Calculated properties

RPA@r2SCAN gives Ag2Ba [No. 191] an E_f of -0.25 eV/atom.
WC gives WB2 [R-3m] a DOS within ~0.4 eV of EF of 0.277 states/eV per atom.
PBEsol predicts that TaMoRh2 [P4/mmm] (4 + 4 superlattice) has an E_f of -0.32 eV/atom.
r2SCAN predicts that HfMn2As2 [I4/mmm] has a mass per unit volume of 9.878 g/cm3, an avg. NN distance rNN of 2.429 Å, a lattice parameter a of 3.991 Å, a c-axis length of 9.249 Å and an average nearest-neighbor distance around As (CN = 5) of 2.308 Å.
HSE06 predicts that Mo2MnMgO8 [No. 3] (m/n superlattice, m = 1, n = 1) has a largest atomic spin magnetic moment of 4.488 μ_B.
PBEsol gives Mo2NbZrGe2 [No. 31] an E_f of -0.49 eV/atom.
rSCAN predicts that WMoBa2O8 [No. 82] (m/n superlattice, m = 1, n = 1) (remark: doubtful) has a directional harmonic mean hole mass ⟨1/mh*⟩⁻¹ of 3.138 m_0.
rev-vdW-DF2 predicts that TlRbF2 [No. 38] (m/n superlattice, m = 1, n = 1) has an electron effective mass of 0.45 m_0.
MN12-SX predicts that In3GaTeSeS2 [Pm] (2 + 2 superlattice) has a calculated band gap of 1.20 eV.
LDA gives CoIn2 [P4/mmm] a DOS within ~0.4 eV of EF of 0.685 states/eV per atom.
PBEsol predicts that SnTi6GeN2 [No. 38] (m/n superlattice, m = 1, n = 1) has a bulk modulus B of 163 GPa.
PET-OMAD-S (machine-learned potential) gives Mo2Nb2C3 [No. 160] (m/n superlattice, m = 4, n = 4) a bulk modulus B of 253 GPa.
HSE06 predicts that Ir7Ni2CoFe2 [No. 65] (m/n superlattice, m = 1, n = 1) has a total magnetic moment per atom of 0.97 Bohr magnetons per atom.
MACE-MPA-0 (machine-learned potential) gives AlPdNi [No. 125] (m/n superlattice, m = 2, n = 2) an E_f of -0.43 eV/atom.
PBEsol gives Zn2Rb2AsP [No. 164] (m/n superlattice, m = 2, n = 2) a Debye temperature derived from elastic moduli of 269.4 K.
PET-OMat-S (machine-learned potential) predicts that V2TaTiGe2 [No. 99] has an elastic stiffness c44 of 84.28 GPa and a polycrystalline Poisson's ratio ν (Hill average) of 0.351.
HSE06 gives Os4YLa [No. 216] (m/n superlattice, m = 1, n = 1) an E_f of -0.06 eV/atom.
HSE06 gives B2AsP [No. 26] a lattice parameter a of 3.265 Å, a cell parameter along the b axis of 5.661 Å, a c-axis length of 5.412 Å, a mass per unit volume of 4.233 g/cm3, an avg. NN distance rNN of 1.978 Å and an average nearest-neighbor distance around As (CN = 4) of 2.054 Å.
G0W0+BSE gives rock-salt quicklime [No. 225] a binding energy Eb of the lowest-energy direct exciton of 0.594 eV, an optical gap (lowest bright exciton) of 5.968 eV and an index of refraction at 589 nm (excitons included) of 1.885. Experiment gives it a refractive index of 1.846 (lime, rock-salt, at 530 nm).
PET-MAD-S 1.6 (machine-learned potential) predicts that zircon-type lutetium orthovanadate has a volume of 12.7 Å^3/atom. Measurements on LuVO4 (I41/amd) find a volume of 12.80 Å³/atom (298 K, diffraction).
HSE06+D3(BJ) predicts that NbTaS4 [No. 187] (m/n superlattice, m = 1, n = 1) has a DOS within ~0.4 eV of EF of 0.560 states/eV per atom.
TASK predicts that TiHfGe2O8 [No. 82] (m/n superlattice, m = 1, n = 1) has a calculated band gap of 3.37 eV.
DD-RSH-CAM predicts that GaAlAg2S4 [No. 156] (m/n superlattice, m = 3, n = 3) has a calculated band gap of 2.16 eV.
SevenNet-l3i5 (machine-learned potential) predicts that TiO [P-62m] has a volume of 10.5 Å^3/atom. Experiment gives TiO (Fm-3m) a volume of 9.89 Å³/atom (diffraction).
SevenNet-l3i5 (machine-learned potential) gives Fe4Co2MnNi [Pmmm] (1 + 1 superlattice) (remark: doubtful: it relaxed to a cell whose proportions differ from the given one's by over 8%) a VRH shear modulus G of 77.53 GPa, a Hill Young's modulus EH of 210.4 GPa, a polycrystalline Poisson's ratio ν (Hill average) of 0.357, an aggregate compressional wave velocity VP of 6.329 km/s, an isotropic aggregate VS of 2.986 km/s and a Debye temperature derived from elastic moduli of 451.8 K.
PET-MAD-S 1.6 (machine-learned potential) gives InCuSeS [No. 25] (m/n superlattice, m = 3, n = 3) an E_f of -0.60 eV/atom.
PBEsol gives Pd2HfCd [No. 225] an E_f of -0.61 eV/atom.
r2SCAN predicts that PdNiCaGeSi [No. 129] (m/n superlattice, m = 1, n = 1) has a mass per unit volume of 6.124 g/cm3, an avg. NN distance rNN of 2.508 Å, a lattice parameter a of 4.131 Å, a c-axis length of 9.724 Å, an average nearest-neighbor distance around Ni (CN = 4) of 2.375 Å and an average nearest-neighbor distance around Pd (CN = 4) of 2.468 Å.
PET-OMAD-S (machine-learned potential) predicts that Al2MgSe2S2 [No. 5] (m/n superlattice, m = 1, n = 1) has a VRH shear modulus G of 20.43 GPa, a Hill Young's modulus EH of 51.94 GPa, a highest phonon frequency at q = 0 for the cell used in the calculation of 426.6 cm⁻¹, a polycrystalline Poisson's ratio ν (Hill average) of 0.271, an aggregate compressional wave velocity VP of 4.607 km/s and an isotropic aggregate VS of 2.582 km/s.
r2SCAN gives GaAlIn2N2As2 [No. 7] (m/n superlattice, m = 2, n = 2) a mean Ga NN distance of 1.959 Å and a mean Al NN distance of 1.865 Å.
HSE06 gives Ga2NiCo [No. 123] (m/n superlattice, m = 2, n = 2) a DOS within ~0.4 eV of EF of 0.270 states/eV per atom.
LDA predicts that Pt6FeCr [No. 123] (m/n superlattice, m = 1, n = 1) (remark: doubtful) has a spin-orbit-induced magnetic anisotropy energy (positive for an easy axis) of 0.197 meV/atom and a MAE per unit volume (positive for easy-axis anisotropy) of 2.247 MJ/m³.